Task: estimate the WC result for a 2D form of WVS4 (both in-plane lattice constants changed by +1.5%).
Answer: density of states within about 0.2 eV of the Fermi level 0.479 states/eV per atom

Task: estimate the PBEsol result for MgS2 (#12).
Answer: bulk modulus 62 GPa

Task: estimate the LDA result for L21 Cu2NiSn (remark: doubtful: it includes the strain energy of another functional's geometry).
Answer: formation energy 0.1 eV/atom
As measured, Cu2NiSn (alloy, Fm-3m) has a formation enthalpy of -56.39 kJ/mol, or -0.1461 eV/atom (298 K, tin solution drop calorimetry).

Task: estimate the PBEsol result for Al4InN5 (#166).
Answer: bulk modulus 242 GPa

Q: What does r2SCAN give for YLuAl4C4 (#83)?
A: The density of states within about 0.2 eV of the Fermi level is 0.274 states/eV per atom.

Task: estimate the PET-OMat-S (machine-learned potential) result for PtAgCuNi (#47).
Answer: lowest optical phonon at the zone centre (negative if imaginary) -36.86 cm⁻¹

Q: What does PBE give for NbMoN2 (#166) (at the lattice parameters of ZrMoN2)?
A: The mean distance to the nearest neighbour is 2.230 Å and the mean distance from the Nb site to its 6 nearest neighbours is 2.229 Å.

Task: estimate the GFN1-xTB (tight binding) result for CoNi2Si6 (#71) (+2.25% equibiaxial strain in (001), other strain components zero).
Answer: energy relative to the unstrained cell 10.92 meV/atom and mean in-plane stress, positive in tension 4.812 GPa

Q: What does revTPSS give for Ga2AsSb (#160) (at the lattice parameters of In2AsSb) (remark: doubtful)?
A: The density of states within about 0.2 eV of the Fermi level is 0.044 states/eV per atom.

Q: What does PET-OMat-S (machine-learned potential) give for Hg2SeTe (#166)?
A: The volume is 27 Å³/atom.

Q: What does PBEsol give for KBiHf2O6 (#38)?
A: The computed band gap is 3.5 eV.

Q: What does r2SCAN give for Ni4SiGe3 (#6)?
A: The density of states within about 0.2 eV of the Fermi level is 0.270 states/eV per atom.

Task: estimate the PBE result for BiGaO3 (#140) (at the lattice parameters of LuGaO3).
Answer: mean distance to the nearest neighbour 2.016 Å and mean distance from the Bi site to its 4 nearest neighbours 2.394 Å

Q: What does r²SCAN+rVV10 give for Pb3HfTi2O9 (#65)?
A: The computed band gap is 2.5 eV.

Task: estimate the PBE result for potassium hexabromostannate(IV) (#128).
Answer: volume 36 Å³/atom

Q: What does r2SCAN give for Na2AgF4 (Cmmm) (remark: doubtful: the average over energy may be far from the value at the Fermi level itself, and can even change the other way)?
A: The density of states within about 0.2 eV of the Fermi level is 0.670 states/eV per atom.

Task: estimate the GW (G₀W₀@PBE) result for cubic lead(II) titanate (#221) (starting from the Pm-3m structure).
Answer: computed smallest direct gap 2.835 eV

Q: What does PBEsol give for NbWO4 (#65) (biaxial ε∥ = +3.6%, (001) plane)?
A: The lattice constant a is 7.240 Å, the lattice constant b is 7.293 Å, the lattice constant c is 2.704 Å, the density is 7.925 g/cm³, the mean distance to the nearest neighbour is 2.039 Å and the shortest distance from W to its first shell of neighbours is 2.011 Å.

Q: What does HSE06@PBE give for h-BN (P63/mmc)?
A: The computed band gap is 4.8 eV.
When BN (P63/mmc) is measured, the band gap is 6.0 eV (hexagonal, direct).

Task: estimate the PBEsol result for InAl3N4 (#156) (biaxial ε∥ = -1%, (0001) plane).
Answer: volume 11 Å³/atom

Task: estimate the r2SCAN result for Ga2PN (#115).
Answer: formation energy -0.3 eV/atom

Q: What does r2SCAN give for AlGaN2 (#123) (under uniaxial strain of -0.5% in the [110] direction)?
A: The static dielectric constant is 29.

Q: What does PBEsol give for TaMoN2 (#164)?
A: The lattice constant a is 2.864 Å, the lattice constant c is 5.731 Å, the density is 12.44 g/cm³, the mean distance to the nearest neighbour is 2.183 Å, the shortest distance from Ta to its first shell of neighbours is 2.197 Å and the longest distance from Ta to its first shell of neighbours is 2.197 Å.

Q: What does LDA give for tungsten(IV) oxide (#136) (at the lattice parameters of SnO2)?
A: The computed band gap is 0.0 eV.